Calculated properties

When Au$_5$K in P6/mmm is calculated with PET-OMAD-S (machine-learned potential), the average volume per atom is 20.7 Å3/atom. When Au5K (P6/mmm) is measured, the volume is 20.75 Å³/atom (diffraction).